DFT results

DFT (LDA) gives ordered Ba₀.₅Sr₀.₅ZrO₃ (Amm2) a volume of 14.0 Å³/atom. rev-vdW-DF2 predicts that PbZnO₂ (P4mm) (+1.2% uniaxial strain along [110]) has a volume of 16.4 Å³/atom. DFT-r2SCAN predicts that hexagonal NiTe has a volume of 18.3 Å³/atom. When it is measured, the volume is 18.15 Å³/atom (diffraction). GFN1-xTB (tight binding) predicts that ordered In₀.₅Ga₀.₃₇₅Al₀.₁₂₅N (P3m1) (-1.5% biaxial strain in the (11-20) plane) has a volume of 14.7 Å³/atom. PET-MAD-S 1.6 (machine-learned potential) predicts that MgHfSi₂O₇ (C2) (-1.2% biaxial strain in the (010) plane) has a volume of 11.3 Å³/atom. PET-MAD-S 1.6 (machine-learned potential) predicts that Hf₄CN₃ (Cmmm) has a volume of 11.9 Å³/atom. DFT-PBE gives InGaAlP3 (P3m1) a volume of 22.8 Å³/atom. rSCAN gives Se (Pm3̄m) a volume of 22.2 Å³/atom. In the lab, Se (P21/c) shows a volume of 30.13 Å³/atom (diffraction). GFN1-xTB (tight binding) predicts that Si₂GeN₄ (P2₁/m) (+1.2% biaxial strain in the (100) plane) has a volume of 12.0 Å³/atom. EAM (force field) predicts that Fe₂PdNi (P3m1) (at 10 GPa) has a volume of 11.7 Å³/atom. SevenNet-l3i5 (machine-learned potential) predicts that ordered Ge₀.₇₅Si₀.₂₅ (P6₃mc) has a volume of 22.8 Å³/atom. rigid-ion Morse (force field) gives ferroelectric orthorhombic ZrO₂ (-1.2% biaxial strain in the (100) plane) a volume of 11.2 Å³/atom. Measurements on unstrained ZrO2 (Pca21) find a volume of 11.28 Å³/atom (diffraction). DFT-PBE predicts that GaAlNSb (Cm) has a volume of 19.0 Å³/atom. rev-vdW-DF2 gives Cd₂ZnF₆ (Immm) (at 6 GPa) a volume of 11.9 Å³/atom. DFT-PBE gives InSn (Cmme) (-1.5% biaxial strain in the (100) plane) a volume of 27.8 Å³/atom. DFT-PBE gives In3AlAs4 (Cc) a volume of 28.0 Å³/atom. DFT-PBEsol gives GaY₂BN₄ (Pm) a volume of 11.7 Å³/atom. DFT-PBEsol predicts that Ti4AgCu3 (Amm2) (+1% biaxial strain in the (001) plane) has a volume of 14.6 Å³/atom. GFN1-xTB (tight binding) predicts that CoNiSi₄ (R3̄m) (-1.6% biaxial strain in the (11-20) plane) has a volume of 14.0 Å³/atom. MACE-MPA-0+D3(BJ) (machine-learned potential) predicts that cubic perovskite CaZrO₃ (started as Pm-3m) has a volume of 14.2 Å³/atom. Measurements on it find a volume of 12.99 Å³/atom (diffraction). DFT-PBEsol gives Au₃Li (Pm3̄m) a volume of 16.1 Å³/atom. Experimentally, Au3Li (Pm-3m) has a volume of 15.68 Å³/atom (diffraction). SevenNet-l3i5 (machine-learned potential) gives LaPrCF (R3m) a volume of 19.9 Å³/atom. PET-MAD-S 1.6 (machine-learned potential) gives LaNbSe4 (P-4m2) a volume of 26.0 Å³/atom. DFT-PBE gives AuGaSe₂ (P3m1) (at 1 GPa) a volume of 26.2 Å³/atom. SevenNet-l3i5 (machine-learned potential) predicts that B2 CoFe (Pm-3m) has a volume of 11.5 Å³/atom. When it is measured, the volume is 11.66 Å³/atom (diffraction). DFT-r2SCAN predicts that Sc₃RuIr₂P₃ (Amm2) (+2% biaxial strain in the (010) plane) has a volume of 15.5 Å³/atom. r²SCAN+D3(BJ)-ATM gives TiSi₃O₈ (P4̄m2) (Pmm2 order) a volume of 18.5 Å³/atom. DFT (LDA) gives KLaSn₂O₆ (P4/mmm) a volume of 13.1 Å³/atom. PET-OMat-S (machine-learned potential) predicts that ordered Nb₀.₅Ta₀.₅WMo₂ (R3̄m) has a volume of 16.4 Å³/atom. DFT-r2SCAN gives PbZr₃C₂Ge₂ (Cmm2) a volume of 22.3 Å³/atom. DFT-PBE predicts that RuPt₄ (I4/mmm) has a volume of 15.2 Å³/atom. DFT-r2SCAN gives IrCu₂Al₃ (Fmm2) a volume of 13.7 Å³/atom.